First-principles data

- Pb4SnSe3Te2 in No. 107, under biaxial strain of -2% in the (001) plane: DFT (PBEsol) mean atomic volume 29.0 Å^3/atom
- Ba2Mn3Sb2O2 in No. 139: WC DOS near E_F (about ±0.2 eV) 0.542 states/eV per atom, spin polarisation in the vicinity of the Fermi level 5.03 %, maximum site-projected spin moment 3.805 Bohr magnetons; vs expt.: ordered moment 3.56 μB (single crystal, for Mn, 6 K, single-crystal neutron diffraction)
- HgGeTe in No. 12, at a pressure of 1.5 GPa: DFT (PBEsol) mean atomic volume 27.2 Å^3/atom
- HfZrSn2Se2Te6 in No. 6: r2SCAN+rVV10 DOS near E_F (about ±0.4 eV) 0.374 states/eV per atom
- C22Br14 in No. 12: rVV10 ΔE_f 0.12 eV/atom
- Mn3Hg3S4Te2 in No. 156: DFT (PBEsol) DOS near E_F (about ±0.4 eV) 0.286 states/eV per atom, spin polarisation in the vicinity of the Fermi level -64.09 %, maximum site-projected spin moment 4.305 Bohr magnetons
- Pt2Cu4Al in No. 12: EAM (force field) (remark: doubtful: it relaxed to a cell whose proportions differ from the given one's by over 8%) frequency of the lowest Γ-point optical mode (negative values denote imaginary frequencies) 59.47 1/cm
- Li2NiO2 in P-3m1, spins 120° spiral: hybrid DFT (HSE06) maximum site-projected spin moment 1.696 Bohr magnetons, energy relative to the FM-initialized state 16.26 meV per Ni atom
- Rb3NbCO8 in Cm: DD-r2SCANH theoretical energy gap 8.14 eV
- Ca2CoPt3 in No. 166: DFT (PBEsol) (remark: not the ground state) polycrystalline transverse sound velocity 2.313 km/s, Debye temperature Θ_D from the average sound velocity 296.6 K
- Ca4Sb2S in No. 122, under biaxial strain of +1% in the (001) plane: hybrid DFT (HSE06) theoretical energy gap 1.81 eV
- Ba5In in No. 123: PET-OMat-S (machine-learned potential) (remark: without LO-TO splitting) highest Γ-point phonon frequency 88 1/cm
- Al5PtNi2 in No. 139: DFT (r2SCAN) elastic stiffness coefficient c33 197.0 GPa, elastic stiffness coefficient c44 81.08 GPa, ν_H 0.310, longitudinal acoustic velocity (polycrystalline average) 6.014 km/s, polycrystalline transverse sound velocity 3.158 km/s, Debye temperature Θ_D from the average sound velocity 444.2 K
- La2MnZnAs2Se2 in P-4m2: hybrid DFT (HSE06) (remark: not the ground state) DOS near E_F (about ±0.4 eV) 0.417 states/eV per atom, maximum site-projected spin moment 4.031 Bohr magnetons
- C6F4I2 in No. 14, under biaxial strain of -2% in the (001) plane: r2SCAN+D3(BJ) conduction-band effective mass 0.79 m_e
- PuCo2 in Fd-3m: PBEsol+SOC (remark: doubtful) DOS near E_F (about ±0.2 eV) 2.275 states/eV per atom, maximum site-projected spin moment 4.160 Bohr magnetons, maximum absolute m_orb over all atomic sites 2.048 Bohr magnetons